Computed values

1. Mg3Zn4S2Se5 (R3m): PBE length of lattice vector a 4.067 Å, c-axis lattice parameter 70.09 Å, ρ_calc 3.936 g/cm3, average nearest-neighbor distance 2.468 Å, minimum first-shell distance around Se 2.478 Å, longest Se–X distance (X = first-shell neighbor) 2.597 Å
2. orthorhombic PVO4 (Cmcm): PBE+U V/N 11.3 Å^3/atom [measured: volume = 10.65 Å³/atom (diffraction)]
3. MnZnO2 (Cm): SCAN total magnetic moment per atom 0.00 μB per atom
4. NaLiNiF4 (P4_122): r2SCAN total magnetic moment per atom 0.29 μB per atom